{"compound": "CdIn2HfO6", "space_group": "#187", "method": "SevenNet-l3i5 (machine-learned potential)", "remark": "without LO-TO splitting", "highest phonon wavenumber at q = 0 (without LO–TO splitting) [cm-1]": 670}
{"compound": "Sn2PbSeTe2", "space_group": "#156", "method": "PET-OMat-S (machine-learned potential)", "remark": "without LO-TO splitting", "highest phonon wavenumber at q = 0 (without LO–TO splitting) [cm-1]": 137}
{"compound": "SnSi2Ge3", "space_group": "Imm2", "method": "SevenNet-0 (machine-learned potential)", "remark": "without LO-TO splitting", "highest phonon wavenumber at q = 0 (without LO–TO splitting) [cm-1]": 336}
{"compound": "D022 VAl3", "system": "biaxially strained by +1.2% in the (001) plane", "method": "r²SCAN", "remark": "without LO-TO splitting", "highest phonon wavenumber at q = 0 (without LO–TO splitting) [cm-1]": 383}
{"compound": "Si2CGe", "space_group": "#122", "system": "biaxially strained by -1% in the (001) plane", "method": "PET-MAD-S 1.6+D3(BJ) (machine-learned potential)", "remark": "without LO-TO splitting", "highest phonon wavenumber at q = 0 (without LO–TO splitting) [cm-1]": 687}
{"compound": "hcp Co", "space_group": "#194", "method": "EAM (force field)", "remark": "without LO-TO splitting", "highest phonon wavenumber at q = 0 (without LO–TO splitting) [cm-1]": 321}
{"compound": "rock-salt HfN", "space_group": "Fm-3m", "method": "LDA", "remark": "without LO-TO splitting", "highest phonon wavenumber at q = 0 (without LO–TO splitting) [cm-1]": 518}
{"compound": "Cs2AgInCl6 double perovskite", "method": "MACE-MPA-0 (machine-learned potential)", "remark": "without LO-TO splitting", "highest phonon wavenumber at q = 0 (without LO–TO splitting) [cm-1]": 266, "expt.": "highest zone-centre phonon 298 cm⁻¹ (powder, Raman spectroscopy)"}
{"compound": "V2MnCoBi2", "space_group": "#160", "method": "GGA-PBE", "remark": "without LO-TO splitting", "highest phonon wavenumber at q = 0 (without LO–TO splitting) [cm-1]": 285}
{"compound": "NaLaZr2O6", "space_group": "#121", "method": "GGA-PBE", "remark": "without LO-TO splitting", "highest phonon wavenumber at q = 0 (without LO–TO splitting) [cm-1]": 775}
{"compound": "L11 PtPd", "space_group": "R-3m", "system": "-3% biaxial strain in the (0001) plane, other dimensions held", "method": "GGA-PBEsol", "remark": "without LO-TO splitting", "highest phonon wavenumber at q = 0 (without LO–TO splitting) [cm-1]": 245}
{"compound": "Na2CO3", "space_group": "C2/m", "system": "+3% uniaxial strain along [001], other dimensions held", "method": "GGA-PBEsol", "remark": "without LO-TO splitting", "highest phonon wavenumber at q = 0 (without LO–TO splitting) [cm-1]": 1428, "expt.": "Na2CO3 (C2/m): highest zone-centre phonon 1425 cm⁻¹ (film, 80 K, infrared absorption)"}
{"compound": "WMoSe4", "system": "2D sheet, under an in-plane biaxial strain of +4%", "method": "MACE-MPA-0 (machine-learned potential)", "remark": "without LO-TO splitting", "highest phonon wavenumber at q = 0 (without LO–TO splitting) [cm-1]": 302}
{"compound": "Cd2SSe", "space_group": "#156", "system": "uniaxially strained by +2% along [0001]", "method": "GGA-PBE", "remark": "without LO-TO splitting", "highest phonon wavenumber at q = 0 (without LO–TO splitting) [cm-1]": 242}
{"compound": "1T-HfSe2", "space_group": "P-3m1", "method": "PBE+D3(BJ)", "remark": "without LO-TO splitting", "highest phonon wavenumber at q = 0 (without LO–TO splitting) [cm-1]": 220}
{"compound": "GeBi2Te4", "system": "2D sheet, under an in-plane biaxial strain of +1%", "method": "GGA-PBEsol", "remark": "without LO-TO splitting", "highest phonon wavenumber at q = 0 (without LO–TO splitting) [cm-1]": 175}
{"compound": "W2CoCu", "space_group": "#123", "method": "PET-OMat-S (machine-learned potential)", "remark": "without LO-TO splitting", "highest phonon wavenumber at q = 0 (without LO–TO splitting) [cm-1]": 225}
{"compound": "Pb3SSe2", "space_group": "#164", "method": "PET-MAD-S 1.6 (machine-learned potential)", "remark": "without LO-TO splitting", "highest phonon wavenumber at q = 0 (without LO–TO splitting) [cm-1]": 195}
{"compound": "KScF4", "space_group": "#119", "method": "GGA-PBEsol", "remark": "without LO-TO splitting", "highest phonon wavenumber at q = 0 (without LO–TO splitting) [cm-1]": 582}
{"compound": "Ti3GaN4", "space_group": "#221", "method": "PET-OMat-S (machine-learned potential)", "remark": "without LO-TO splitting", "highest phonon wavenumber at q = 0 (without LO–TO splitting) [cm-1]": 547}
{"compound": "GaAlSb2", "space_group": "Pmc21", "system": "+5.4% shear strain between [100] and [010]", "method": "MACE-MPA-0 (machine-learned potential)", "remark": "without LO-TO splitting", "highest phonon wavenumber at q = 0 (without LO–TO splitting) [cm-1]": 287}
{"compound": "Sr2PbSnO6", "space_group": "#225", "method": "SevenNet-0 (machine-learned potential)", "remark": "without LO-TO splitting", "highest phonon wavenumber at q = 0 (without LO–TO splitting) [cm-1]": 744}
{"compound": "WMo7N8", "space_group": "#156", "method": "MACE-MPA-0 (machine-learned potential)", "remark": "without LO-TO splitting", "highest phonon wavenumber at q = 0 (without LO–TO splitting) [cm-1]": 660}
{"compound": "CuBrCl", "system": "2D sheet", "method": "r²SCAN", "remark": "without LO-TO splitting", "highest phonon wavenumber at q = 0 (without LO–TO splitting) [cm-1]": 311}
{"compound": "RuFeTe4", "space_group": "#10", "system": "+2% strain along the [010] axis, no transverse cell relaxation", "method": "LDA", "remark": "without LO-TO splitting", "highest phonon wavenumber at q = 0 (without LO–TO splitting) [cm-1]": 273}
{"compound": "Mg4P2Se", "space_group": "#123", "method": "PET-OMat-S (machine-learned potential)", "remark": "without LO-TO splitting", "highest phonon wavenumber at q = 0 (without LO–TO splitting) [cm-1]": 315}
{"compound": "ScInN2", "space_group": "#187", "system": "uniaxially strained by +2.4% along [0001]", "method": "PET-OMat-S (machine-learned potential)", "remark": "without LO-TO splitting", "highest phonon wavenumber at q = 0 (without LO–TO splitting) [cm-1]": 540}
{"compound": "YLuAl2O6", "space_group": "#164", "system": "biaxially strained by -3.6% in the (0001) plane", "method": "MACE-MPA-0 (machine-learned potential)", "remark": "without LO-TO splitting", "highest phonon wavenumber at q = 0 (without LO–TO splitting) [cm-1]": 774}
{"compound": "HfTiSe4", "system": "2D sheet", "method": "PET-OMat-S (machine-learned potential)", "remark": "without LO-TO splitting", "highest phonon wavenumber at q = 0 (without LO–TO splitting) [cm-1]": 264}
{"compound": "graphite (C)", "space_group": "#194", "system": "biaxially strained by +0.5% in the (0001) plane", "method": "r2SCAN+rVV10", "remark": "without LO-TO splitting", "highest phonon wavenumber at q = 0 (without LO–TO splitting) [cm-1]": 1575, "expt.": "unstrained C (graphite, P63/mmc): highest zone-centre phonon 1587 cm⁻¹ (single crystal, E1u mode, infrared-active)"}
{"compound": "anatase TiO2", "space_group": "#141", "method": "LDA", "remark": "without LO-TO splitting", "highest phonon wavenumber at q = 0 (without LO–TO splitting) [cm-1]": 641, "expt.": "highest zone-centre phonon 639 cm⁻¹ (anatase, powder, Raman)"}
{"compound": "PtS2", "system": "sheet", "method": "GGA-PBEsol", "remark": "without LO-TO splitting", "highest phonon wavenumber at q = 0 (without LO–TO splitting) [cm-1]": 335}